Calculated properties

Task: estimate the GGA-PBE result for LiRuZn2 [Fm-3m] (remark: without LO-TO splitting).
Answer: maximum zone-center phonon frequency (no LO-TO splitting) 388 cm⁻¹

Q: What does PET-OMat-S (machine-learned potential) give for hcp scandium (remark: without LO-TO splitting)?
A: The maximum zone-center phonon frequency (no LO-TO splitting) is 226 cm⁻¹.
In the lab, it shows a highest zone-centre phonon of 230.5 cm⁻¹ (inelastic neutron scattering).

Task: estimate the BLYP result for WO3 [Pm-3m] (+1.5% biaxial strain in the (001) plane) (remark: without LO-TO splitting).
Answer: maximum zone-center phonon frequency (no LO-TO splitting) 557 cm⁻¹

Task: estimate the GGA-PBEsol result for CdMg4S3Se2 [R3m] (remark: without LO-TO splitting).
Answer: maximum zone-center phonon frequency (no LO-TO splitting) 381 cm⁻¹

Task: estimate the GGA-PBEsol result for HfSi7C8 [Pm] (remark: without LO-TO splitting).
Answer: maximum zone-center phonon frequency (no LO-TO splitting) 880 cm⁻¹

Task: estimate the PET-MAD-S 1.6 (machine-learned potential) result for GeInSbS4 [I-4m2] (remark: without LO-TO splitting).
Answer: maximum zone-center phonon frequency (no LO-TO splitting) 275 cm⁻¹

Q: What does MACE-MPA-0 (machine-learned potential) give for MgSc2C2 [P-6m2] ((0001)-plane biaxial strain: +0.5%) (remark: without LO-TO splitting)?
A: The maximum zone-center phonon frequency (no LO-TO splitting) is 550 cm⁻¹.

Q: What does GGA-PBEsol give for tetragonal barium metatitanate ((100)-plane biaxial strain: -1.5%) (remark: without LO-TO splitting)?
A: The maximum zone-center phonon frequency (no LO-TO splitting) is 504 cm⁻¹.
When unstrained BaTiO3 (P4mm) is measured, the highest zone-centre phonon is 519 cm⁻¹ (polycrystal, Raman).

Q: What does SevenNet-l3i5 (machine-learned potential) give for TlAl2 [P-3m1] (remark: doubtful: it relaxed to a cell whose proportions differ from the given one's by over 8%; without LO-TO splitting)?
A: The maximum zone-center phonon frequency (no LO-TO splitting) is 221 cm⁻¹.

Task: estimate the SevenNet-l3i5 (machine-learned potential) result for TaAlN2 [P-3m1] (remark: without LO-TO splitting).
Answer: maximum zone-center phonon frequency (no LO-TO splitting) 752 cm⁻¹

Task: estimate the GGA-PBEsol result for α-NaH2N (+4.5% [001] uniaxial strain, lateral dimensions fixed) (remark: without LO-TO splitting).
Answer: maximum zone-center phonon frequency (no LO-TO splitting) 3352 cm⁻¹
Experiment gives unstrained NaH2N (Fddd) a highest zone-centre phonon of 3261 cm⁻¹ (powder, 295 K, Raman spectroscopy).

Q: What does r²SCAN give for Al3Ir [P63/mmc] (remark: without LO-TO splitting)?
A: The maximum zone-center phonon frequency (no LO-TO splitting) is 421 cm⁻¹.

Task: estimate the GGA-PBE result for a two-dimensional structure of SiSSe (remark: without LO-TO splitting).
Answer: maximum zone-center phonon frequency (no LO-TO splitting) 520 cm⁻¹

Q: What does MACE-MPA-0 (machine-learned potential) give for HgZnTe2 [P-4m2] (remark: without LO-TO splitting)?
A: The maximum zone-center phonon frequency (no LO-TO splitting) is 149 cm⁻¹.

Q: What does GGA-PBEsol give for wurtzite CdS [P63mc] (+2% biaxial strain in the (0001) plane) (remark: without LO-TO splitting)?
A: The maximum zone-center phonon frequency (no LO-TO splitting) is 288 cm⁻¹.
In the lab, CdS (F-43m) shows a highest zone-centre phonon of 246 cm⁻¹ (film, 4.1 nm, 100 K, in situ resonant Raman).

Task: estimate the SevenNet-l3i5 (machine-learned potential) result for KScTi2O6 [Pmm2] (remark: without LO-TO splitting).
Answer: maximum zone-center phonon frequency (no LO-TO splitting) 763 cm⁻¹

Q: What does PET-OMat-S (machine-learned potential) give for Zr2Fe [I4/mcm] (+0.5% uniaxial strain along [100]) (remark: without LO-TO splitting)?
A: The maximum zone-center phonon frequency (no LO-TO splitting) is 216 cm⁻¹.

Task: estimate the Stillinger-Weber (force field) result for HgCd3S2Te2 [P3m1] (remark: without LO-TO splitting).
Answer: maximum zone-center phonon frequency (no LO-TO splitting) 349 cm⁻¹

Q: What does GGA-PBEsol give for AlBN2 [Pmc21] (+2% uniaxial strain along [100]) (remark: without LO-TO splitting)?
A: The maximum zone-center phonon frequency (no LO-TO splitting) is 1009 cm⁻¹.

Q: What does MACE-MPA-0 (machine-learned potential) give for CrVCN [P4/mmm] (remark: without LO-TO splitting)?
A: The maximum zone-center phonon frequency (no LO-TO splitting) is 430 cm⁻¹.

Q: What does GGA-PBE give for Ca2TiSnO6 [P4/mmm] (remark: without LO-TO splitting)?
A: The maximum zone-center phonon frequency (no LO-TO splitting) is 789 cm⁻¹.

Q: What does MACE-MPA-0 (machine-learned potential) give for Zr4CdAlC2 [P-6m2] (remark: without LO-TO splitting)?
A: The maximum zone-center phonon frequency (no LO-TO splitting) is 467 cm⁻¹.

Q: What does Tersoff (force field) give for hexagonal-diamond Ge [P63/mmc] (+2.4% biaxial strain in the (0001) plane) (remark: without LO-TO splitting)?
A: The maximum zone-center phonon frequency (no LO-TO splitting) is 322 cm⁻¹.
Measurements on unstrained Ge (4-layer polytype, P63/mmc) find a highest zone-centre phonon of 299 cm⁻¹ (powder, Raman).

Q: What does EAM (force field) give for CoNi3 [P4/mmm] (remark: without LO-TO splitting)?
A: The maximum zone-center phonon frequency (no LO-TO splitting) is 287 cm⁻¹.